In3GaPSb3 [No. 6] was studied in GGA-PBEsol, where its average volume per atom equals 30.7 A^3/atom.

Sc2Co5IrB4 [Cmmm] was studied in GGA-PBEsol, where its average volume per atom equals 10.4 A^3/atom.

Within PET-OMAD-S (machine-learned potential), L12 AgCu3 is found to have an average volume per atom of 12.7 A^3/atom.

Within LDA, Au5Cu [No. 123] is found to have an average volume per atom of 15.7 A^3/atom.

HfSn2O6 [No. 162] was studied in vdW-DF3-opt1, where its average volume per atom equals 12.2 A^3/atom.

In the lab, MgO (Fm-3m) shows a volume of 9.34 Å³/atom (300 K, diffraction). Within BEEF-vdW, MgO [Fm-3m] is found to have an average volume per atom of 9.7 A^3/atom.

Within revTPSS, ZrTaNb2 [Fm-3m] is found to have an average volume per atom of 18.8 A^3/atom.

Cs2NaAsBr2Cl4 [No. 139] was studied in HSE06, where its average volume per atom equals 31.6 A^3/atom.

Sc2SbBi [No. 194] (+1.5% biaxial strain parallel to (0001)) was studied in LDA, where its average volume per atom equals 25.2 A^3/atom.

Ge2SSe2Te [No. 156] was studied in LDA, where its average volume per atom equals 21.4 A^3/atom.

Within r²SCAN, Fr6H2BrCl3 [Cm] (-3% biaxial strain in the (100) plane) is found to have an average volume per atom of 41.9 A^3/atom.

Within GGA-PBEsol, Ba2NbSnO6 [No. 225] is found to have an average volume per atom of 14.7 A^3/atom.

Ni2PtMn [P4/mmm] was studied in HSE06, where its average volume per atom equals 13.3 A^3/atom.

Pt2AgGa [No. 139] was studied in WC, where its average volume per atom equals 15.3 A^3/atom.

Within PET-OMat-S (machine-learned potential), Nb3VNi4 [No. 107] is found to have an average volume per atom of 14.1 A^3/atom.

Within GGA-PBEsol, CsAgTe [P63/mmc] is found to have an average volume per atom of 36.1 A^3/atom.

Within r²SCAN, Al3N2As [No. 156] is found to have an average volume per atom of 13.7 A^3/atom.

Within GGA-PBEsol, GaAl2P3 [P3m1] (at 1 GPa) is found to have an average volume per atom of 20.1 A^3/atom.

Mo2TiSe6 [No. 12] was studied in rev-vdW-DF2, where its average volume per atom equals 21.6 A^3/atom.

Zr2N [No. 164] was studied in LAK, where its average volume per atom equals 17.0 A^3/atom.

Within GGA-PBEsol, Ba2CuO3 [No. 71] (uniaxially strained by +0.5% along [001]) is found to have an average volume per atom of 16.6 A^3/atom.

Cu2HgGeS2Te2 [C2] (+1% biaxial strain in the (010) plane) was studied in LDA, where its average volume per atom equals 22.9 A^3/atom.

TiSeTe [C2/m] was studied in rVV10, where its average volume per atom equals 25.4 A^3/atom.

Within PET-OMat-S (machine-learned potential), Zr4PdHg [No. 123] is found to have an average volume per atom of 21.5 A^3/atom.

strontium hafnate [No. 148] (+2% biaxial strain parallel to (0001)) was studied in PET-OMAD-S (machine-learned potential), where its average volume per atom equals 14.8 A^3/atom.

Ta5Mo [Cmmm] was studied in EAM (force field), where its average volume per atom equals 17.6 A^3/atom.

SrGa4S7 [C2/c] was studied in SevenNet-l3i5 (machine-learned potential), where its average volume per atom equals 25.2 A^3/atom.

Experiment gives unstrained TiSe2 (P-3m1) a volume of 21.60 Å³/atom (diffraction). Within rVV10, 1T-titanium diselenide [No. 164] (uniaxially strained by -2.4% along [1-100]) is found to have an average volume per atom of 22.2 A^3/atom.

Experiment gives unstrained LaTaO4 (Cmc21) a volume of 13.70 Å³/atom (diffraction). Within GGA-PBEsol, LaTaO4 [Cmc21] (-1.5% biaxial strain in the (100) plane) is found to have an average volume per atom of 13.2 A^3/atom.

SrMgAgSn2 [No. 119] (uniaxially strained by +3% along [001]) was studied in PBEsol+D3(BJ), where its average volume per atom equals 24.8 A^3/atom.

Within PET-OMat-S (machine-learned potential), HfTaIr4Zn2 [No. 123] is found to have an average volume per atom of 15.5 A^3/atom.

When TaAl3 (I4/mmm) is measured, the volume is 15.75 Å³/atom (293 K, diffraction). Within vdW-DF3-opt2, D022 TaAl3 [I4/mmm] is found to have an average volume per atom of 15.9 A^3/atom.